First-principles data

[r²SCAN] Al5B2P7 in Cm, Hg substituting for Al (site 1 of 3), 1 in 10: unit-cell parameter a = 6.483 Å, cell length b = 25.76 Å, lattice constant c = 3.605 Å, mean dopant–neighbour distance over the 4 closest atoms = 2.499 Å, relative change in volume per atom = 0.860 %
[PBE+D3(BJ)] ordered Hf0.5Ti0.5S3 in Pm: heat of formation = -1.25 eV per atom
[PBE+D3(BJ)] BiBr3 in C2/m, nanosheet, 1 layer: heat of formation = -0.92 eV per atom
[PBEsol] InLiO in P4/mmm, (110)-oriented surface, 10.4 Å film (remark: doubtful: it includes the strain energy of another functional's geometry): surface formation energy = 0.46 J m-2
[rev-vdW-DF2] Bi2SeTe2 in R3m, nanosheet, 2 layers (remark: doubtful): ionization energy = 5.87 eV
[PBEsol] Fe2Co in Fmmm, (010)-oriented surface, 6.0 Å film: work function = 5.01 eV
[PET-MAD-S 1.6 (machine-learned potential)] hexagonal close-packed Zr: average volume per atom = 23.6 Å³ per atom [experimental value: volume 23.28 Å³/atom (diffraction)]
[PBEsol] ordered MoSe0.25S0.75Te, neutral Mo vacancy defect (next to 2 S, 1 Se and 3 Te) in a sheet, 36-atom cell, from the pure elements: E_f = 4.97 eV
[LDA] LiIrGa2 in Fm-3m (remark: doubtful: it includes the strain energy of another functional's geometry): heat of formation = -0.50 eV per atom
[MACE-MPA-0+D3(BJ) (machine-learned potential)] WSSe in Cm, sheet, 1 layer: cleavage energy Ecl = 0.53 J m-2
[HSE06@PBE] B4 ZnO, (10-10)-oriented surface, 8.4 Å film: theoretical E_gap = 2.68 eV [experimental value: bulk ZnO (P63mc): band gap 3.3 eV (298 K)]
[PBEsol] SrMgO4 in P21/c: isotropic aggregate VS = 3.440 km s⁻¹, θD^el = 501.1 K
[non-SCC DFTB (tight binding)] SiO2 in I-4 (remark: doubtful): average volume per atom = 14.9 Å³ per atom [experimental value: SiO2 (P3121): volume 12.58 Å³/atom (diffraction)]
[WC] B1 LiBr: theoretical E_gap = 4.96 eV [experimental value: band gap 7.6 eV (rock salt, mostly low-temperature values)]
[r²SCAN] SnSi4C3Ge2 in P3m1, Ga-for-Si substitution (site 4 of 4), 8.33% Ga: electronic DOS in a window of about ±0.4 eV centered on the Fermi energy = 0.069 states/eV per atom
[r²SCAN] NiAg2Al3 in P4/mmm, (110)-oriented surface, 4.2 Å film (remark: doubtful: it includes the strain energy of another functional's geometry): surface formation energy = 1.14 J m-2
[r²SCAN] ordered W0.6Mo0.4 in Fmmm, Nb-for-W substitution (next to 2 Mo and 6 W), 8.33% Nb: unit-cell parameter a = 3.166 Å, cell length b = 4.481 Å, lattice constant c = 22.39 Å, mean dopant–neighbour distance over the 8 closest atoms = 2.753 Å, relative change in volume per atom = 0.500 %
[LDA] ordered Y2Se0.5S0.5Te2 in Imm2, (100)-oriented surface, 8.9 Å film: ionization energy = 4.34 eV
[PBEsol] SnGeO4 in Cmmm, (100) surface, 12.9 Å film: average nearest-neighbor distance = 1.912 Å, geometric slab thickness excluding atomic radii = 12.57 Å, minimum atomic pair distance r_min = 1.811 Å
[PBE] Hf3ZrCN3 in Pmm2, neutral B interstitial, 32-atom cell: electronic DOS in a window of about ±0.4 eV centered on the Fermi energy = 0.221 states/eV per atom
[r²SCAN] Ag2ZnSiSO3 in Pc: electron band mass = 0.27 m_0
[PBEsol] CsAuSe in Cmcm, neutral Se vacancy, 24-atom cell: mean outward relaxation of the nearest neighbours around the defect = -0.276 Å, largest host-atom relaxation distance = 0.448 Å
[rev-vdW-DF2] NbWS4 in Cm, nanosheet, 1 layer: electronic DOS in a window of about ±0.2 eV centered on the Fermi energy = 0.463 states/eV per atom
[optB86b-vdW] BP in P-6m2, nanosheet, 3 layers: EA = 4.45 eV